First-principles data

Measurements on Tl2O (R-3m) find a formation enthalpy of -178.7 kJ/mol (298 K).
Q: What does r2SCAN0 give for Tl2O [R-3m]?
A: The enthalpy of formation is -0.6 eV per atom.

In the lab, EuS (Fm-3m) shows a formation enthalpy of -443.5 kJ/mol.
Q: What does r2SCAN0 give for rock-salt EuS [Fm-3m]?
A: The enthalpy of formation is -2.5 eV per atom.

When GdPd (Cmcm) is measured, the formation enthalpy is -165 kJ/mol, or -0.856 eV per atom (by direct synthesis calorimetry).
Q: What does RPA give for GdPd [Cmcm] (on the r2SCAN structure)?
A: The enthalpy of formation is -0.9 eV per atom.

Q: What does DFT (r2SCAN) give for EuSe2 [I4/mcm]?
A: The enthalpy of formation is -1.6 eV per atom.

Experiment gives Ca2Mg5Si8O22(OH)2 (C2/m) a formation enthalpy of -12355 kJ/mol (tremolite, 298.15 K).
Task: estimate the r2SCAN0 result for tremolite (Ca2Mg5Si8O22(OH)2).
Answer: enthalpy of formation -3.1 eV per atom

Task: estimate the r2SCAN+rVV10, corrected for spin-orbit coupling result for A15 Cr3Ir.
Answer: enthalpy of formation 0.0 eV per atom

In the lab, YAg2 (I4/mmm) shows a formation enthalpy of -79.8 kJ/mol (high-temperature direct synthesis calorimetry).
Q: What does RPA give for YAg2 [I4/mmm] (r²SCAN-relaxed geometry)?
A: The enthalpy of formation is -0.3 eV per atom.

In experiments on ScNi2 (Fd-3m), the formation enthalpy is -129 kJ/mol (give or take 0.024, by direct synthesis calorimetry).
Q: What does PET-OMATPES (a learned potential that was trained on r2SCAN), at its own relaxed structure and not DFT's give for C15 ScNi2?
A: The enthalpy of formation is -0.5 eV per atom.